Computed values

Experimentally, Tl2TeBr6 (P4/mnc) has a = 7.468, c = 10.682 Å (diffraction). revPBE predicts that Tl2TeBr6 [P4/mnc] (remark: it relaxed far from the starting structure) has a lattice constant a of 8.144 Å and a c lattice constant of 11.493 Å.

Measurements on Co2Hf (Fd-3m) find a = 6.908 Å (MgCu2 type). r2SCAN+rVV10 gives C15 Co₂Hf [#227] a lattice constant a of 6.866 Å.